First-principles data

- LaZnSn in Ima2: GGA-PBEsol volume 25 Å³/atom
- InS in P63/mmc: DFT-LDA volume 25 Å³/atom; vs observed: InS (Pnnm): volume 23.29 Å³/atom (diffraction)
- PbSnSe$_2$ in R-3m, uniaxial strain ε = +3.6% along [11-20]: r2SCAN meta-GGA volume 29 Å³/atom
- HfZrS$_4$ in P2$_1$/c: PET-OMAD-S (machine-learned potential) volume 22 Å³/atom
- InGa$_3$N$_3$Sb in P3m1, (0001) in-plane biaxial strain of +2%: GFN1-xTB (tight binding) volume 16 Å³/atom
- TaMo3S8 in Imm2, +4.5% biaxial strain in the (010) plane: r2SCAN+D3(BJ) volume 20 Å³/atom
- Al$_3$B$_5$N$_8$ in Cm, uniaxial strain ε = +2% along [100]: GGA-PBEsol volume 8 Å³/atom
- wurtzite MgTe, (0001) in-plane biaxial strain of -0.5%: GGA-PBE volume 34 Å³/atom; vs observed: unstrained MgTe (P63mc): volume 32.42 Å³/atom (diffraction)
- WMoP2I2 in P-6m2, at 2 GPa: PBE+D3(BJ) volume 19 Å³/atom
- Heusler MnPd$_2$Ge in Fm-3m: GGA-PBE volume 15 Å³/atom
- IrNiSi$_2$ in Pmn2$_1$: GGA-PBEsol volume 13 Å³/atom
- bcc Si: DFT-LDA volume 14 Å³/atom; vs observed: Si (Fd-3m): volume 20.02 Å³/atom (diffraction)